Simulation summary

| Crystal | Space group | Case | Method | Remark | Result | experimental value |
|---|---|---|---|---|---|---|
| Ru2USi2 | I4/mmm | - | DFT-PBEsol | - | lattice parameter a 4.101 Å; unit cell dimension c 9.474 Å | a = 4.127 Å |
| rocksalt silver monobromide | - | on the r2SCAN structure | DD-r²SCANH with spin-orbit coupling | - | theoretical E_g 2.57 eV | band gap = 2.7 eV (rock-salt) |
| CdCl2-type CoCl2 | R-3m | on the r2SCAN+U+rVV10 structure | DFT-HSE06 | - | theoretical E_g 4.25 eV | optical gap = 3.35 eV (single crystal, charge-transfer absorption edge) |
| Ca2N (calcium subnitride) | R-3m | - | r²SCANh, Reuss's bound, as under hydrostatic pressure | - | K_0 34 GPa | bulk modulus = 45 GPa (synchrotron powder XRD in a diamond-anvil cell at room temperature) |
| bcc wolfram | - | - | rev-vdW-DF2 | - | volume 15.9 Å3/atom | volume = 15.85 Å³/atom (298 K, diffraction) |
| 3R-zirconium(II) chloride | - | - | optB86b-vdW | - | formation energy -1.92 eV/atom | ZrCl2 (phase not stated): formation enthalpy = -502 kJ/mol (298.15 K) |
| scheelite-type BaWO4 | I41/a | - | PET-OMAD, harmonic, on a structure that the potential relaxed and DFT didn't | without LO-TO splitting | highest optical phonon frequency at Γ 910 1/cm | highest zone-centre phonon = 926 cm⁻¹ (scheelite, single crystal, 300 K, Raman scattering) |
| lacunar spinel V4GaS8 | F-43m | - | DFT-HSE06 | - | magnetization M 0.54 μB/atom | saturation moment per atom = 0.062 μB |
| PbF2 | Fm-3m | - | r²SCANh | - | TO phonon frequency at Γ 103 1/cm | zone-centre TO phonon = 102 cm⁻¹ (fluorite, 298 K) |
| wulfenite (lead molybdenum oxide) | I4_1/a | - | r²SCAN+rVV10 | the highest polar mode's | TO phonon frequency at Γ 767 1/cm | - |
| rocksalt sodium bromide | Fm-3m | - | vdW-DF2 | - | lattice parameter a 6.045 Å | a = 5.96 Å (rock-salt (B1), 298 K) |
| GdK3F6 | P2_1/c | - | DFT-PBEsol | - | spin magnetic moment of Gd 6.77 μB | - |
| orthopyroxene-type manganese metagermanate | - | - | r²SCAN+D4 | - | spin magnetic moment of Mn 4.14 μB | ordered moment = 4.04 μB (orthopyroxene (enstatite type), for Mn, 4.2 K, second Mn sublattice, neutron diffraction) |
| V4Ba3O13 | C2/c | - | RPBE | it relaxed far from the starting structure | volume 18.7 Å3/atom | volume = 16.68 Å³/atom (diffraction) |
| hexagonal rhenium diboride | - | - | r²SCAN+D4 | - | speed of sound for longitudinal waves 7.69 km s⁻¹; v_T 4.82 km s⁻¹; Debye temperature 754 K | Debye temperature = 731 K (hexagonal ReB2 type, 295 K, from elastic constants, resonant ultrasound spectroscopy) |
| C15 LuFe2 | Fd-3m | - | BLYP | - | spin magnetic moment of Lu 0.24 μB; spin magnetic moment of Fe 1.85 μB | ordered moment = 1.67 μB (for Fe, polarized neutron scattering) |
| ottemannite ditin trisulfide | Pnma | - | DFT-HSE06 | - | lattice parameter a 9.245 Å; lattice parameter b 3.745 Å; unit cell dimension c 14.613 Å | a = 8.878, b = 3.751, c = 14.02 Å (diffraction, on the paper's own axes) |
| trippkeite copper(II) metaarsenite | - | - | HSE06+D3, on the crystal relaxed again in that | relaxed again to a volume 8% smaller than its ground state's | C33 176 GPa; C44 19.2 GPa; C66 31.4 GPa | - |
| Ba3NiTa2O9 (barium nickel tantalate) | P-3m1 | - | r²SCAN+D4, with HSE06's ε∞ | - | static dielectric constant ε_0 24.8 | static permittivity = 23 (polycrystal, microwave permittivity) |
| B1 rubidium fluoride | - | - | PET-OMATPES (a learned potential that was trained on r²SCAN), at its own relaxed structure and not DFT's | - | formation energy -2.93 eV/atom | formation enthalpy = -557.7 kJ/mol (B1, 298.15 K) |
| zircon-type europium(III) vanadate | - | - | DFT-r2SCAN | - | lattice parameter a 7.256 Å; unit cell dimension c 6.411 Å | a = 7.19, c = 6.33 Å (ZrSiO4 type) |
| alpha-disodium molybdate | - | - | DFT-PBE | - | theoretical E_g 4.35 eV | optical gap = 4.57 eV (absorption edge from [F(R)hv]^2 plot, UV-Vis diffuse reflectance) |
| Eu3Sb4S9 | Pnma | - | DFT (LDA) | - | volume 22.3 Å3/atom | volume = 24.77 Å³/atom (diffraction) |
| antifluorite rubidium(I) oxide | - | - | revTPSS | - | formation energy -0.91 eV/atom | formation enthalpy = -339 kJ/mol (298 K) |
| Fe2(SeO3)3 | P63/m | - | optB88-vdW | - | formation energy -1.04 eV/atom | Fe2(SeO3)3 (phase not stated): formation enthalpy = -1706.2 kJ/mol (298 K) |
| In2SrAs2 | P6_3/mmc | - | MS2 | - | K_0 50 GPa | - |
| CsCl-type PtSc | - | - | DFT-PBEsol | - | formation energy -1.21 eV/atom | formation enthalpy = -1.086 eV/atom |
| infinite-layer NiLaO2 | - | - | LAK | - | lattice parameter a 4.016 Å; unit cell dimension c 3.403 Å | a = 3.958, c = 3.363 Å (infinite-layer tetragonal, 300 K, powder XRD) |
| CdI2-type GeI2 | P-3m1 | - | DFT-HSE06 | - | formation energy -0.33 eV/atom | formation enthalpy = -77.83 kJ/mol, or -0.2689 eV/atom (powder, 298 K, solution calorimetry) |
| anglesite (PbSO4) | Pnma | - | HSE06, corrected for spin-orbit coupling | - | theoretical minimum direct energy gap 5.22 eV | - |
| alpha-manganese(II) molybdate | - | - | DFT-PBEsol | - | formation energy -1.82 eV/atom | formation enthalpy = -284.8 kcal/mol (298 K, solution calorimetry) |
| cubic dilithium sulfide | - | - | DFT-PBEsol | - | lattice parameter a 5.651 Å | a = 5.7 Å (fluorite) |